Calculated properties

A film with its surfaces parallel to the (001) planes of MnP (manganese phosphide) (about 9 Å thick, with B for the outermost P) was studied in RPBE, where its work function equals 4.44 eV.
Within PET-OMat-S (machine-learned potential), AlInGa2S6 in No. 146 is found to have a shear modulus (Hill average) of 25.29 GPa, a Young's modulus (Hill average) of 68.59 GPa, a highest zone-centre vibration of the computed cell of 354.5 cm⁻¹, an energy of mixing from InGaS3 and AlGaS3 in the R3c structure of 2.320 meV/atom, a Poisson's ratio (Hill average) of 0.356 and a longitudinal speed of sound in a polycrystal of 5.293 km/s.
Within r2SCAN+rVV10, neutral V_Sn in Pb2SnI6 in No. 164 (36-atom cell) (remark: doubtful) is found to have a net spin moment of the cell of 2 μB.
P substituting for Se (6-fold site) in Bi3Se4 in R-3m (25% P) was studied in DFT (LDA), where its density of states within about 0.4 eV of the Fermi level equals 0.046 states/eV per atom.
The (100) surface of IrCoGeSi in P21 (18.4 Å film) was studied in optB88-vdW (remark: doubtful: it includes the strain energy of another functional's geometry), where its surface energy equals 1.63 J/m².
Within DFT (LDA), Pb_In (site 2 of 2) in ordered In0.5Ga0.5P in No. 160 (under -1% of biaxial strain in the (0001) plane ({111} on the underlying cubic axes), 1 in 8) is found to have a theoretical gap between filled and empty levels of 0.000 eV.
Within optB88-vdW, a (010)-oriented cotunnite-type barium hydride surface (8.2 Å film) is found to have an ionization potential of 3.91 eV.
Within WC, the (001) surface of rock-salt LiBr in Fm-3m (8.3 Å film) (remark: doubtful: it includes the strain energy of another functional's geometry) is found to have a surface energy of 0.15 J/m².
Within DFT (LDA), TiPtS4 in No. 164 is found to have a density of states within about 0.4 eV of the Fermi level of 0.233 states/eV per atom.
Within DFT (LDA), Ge5SSe2Te2 in No. 8 (remark: doubtful: the gap is so narrow that the bands may be inverted) is found to have a mean electron mass of 0.13 electron masses.
Within DFT-PBEsol, Sb2Y3Al3N8 in Pm is found to have a hole mass (harmonic mean over directions) of 1.082 m_e.
BiSbSe2Te in R3m was studied in DFT (LDA) (remark: doubtful: the gap is so narrow that the bands may be inverted), where its mean electron mass equals 0.10 electron masses.
Within DFT-PBEsol, a neutral Cu-on-Ir antisite in IrCuAl4 in I422 (24-atom cell, from the pure elements) is found to have a defect formation energy of 1.60 eV.
Within GLLB-SC, ScSbSe2Te in No. 160 is found to have a theoretical band gap of 1.16 eV.
Within RPBE, PdAu in P4/nmm (remark: doubtful) is found to have a density of states within about 0.2 eV of the Fermi level of 0.811 states/eV per atom.
Within DFT (LDA), a two-dimensional crystal of TiS3 (titanium trisulfide) in No. 11 (1 layer) is found to have an electron affinity of 5.41 eV.
A (001) slab of LiF (lithium fluoride) (16.0 Å film) was studied in DFT-PBE (remark: doubtful: it includes the strain energy of another functional's geometry), where its surface energy equals 0.25 J/m². In the lab, LiF (Fm-3m) shows a surface energy of 0.34 J/m² (single crystal).
CsBi2 in No. 227 was studied in DFT-PBEsol (remark: doubtful), where its density of states within about 0.4 eV of the Fermi level equals 0.601 states/eV per atom.
a (001)-oriented rock-salt zinc oxide surface in No. 225 (4.3 Å film) was studied in DFT-PBEsol, where its theoretical band gap equals 0.85 eV. When bulk ZnO (phase not stated) is measured, the band gap is 3.2 eV (near room temperature).
A neutral H interstitial in demicheleite-(Cl) (BiSCl) in Pnma (24-atom cell) was studied in PBE+D3(BJ), where its theoretical widest gap near the Fermi level equals 1.537 eV and its theoretical gap between filled and empty levels equals 0.000 eV. Measurements on undoped BiSCl (Pnma) find a band gap of 1.89 eV (experimental value quoted from Springer Materials).
Within DFT-PBEsol, a (101) slab of TlGaTe2 (thallium gallium telluride) in No. 140 (7.9 Å film) is found to have an electron affinity of 3.92 eV.
Within DFT-r2SCAN, HfSnO4 in No. 88 (remark: doubtful: the cell and its end members may not have kept one structure) is found to have an energy of mixing from HfO2 and SnO2 in the P42/nmc structure of -25.67 meV/atom.
Within DFT-PBEsol, the (100) surface of Cu2Zn in I4/mmm (5.3 Å film) is found to have a surface energy of 1.58 J/m².
Within MACE-MPA-0 (machine-learned potential), the (11-20) surface of AgBiPI in R3m (6.1 Å film) is found to have a surface energy of 0.07 J/m².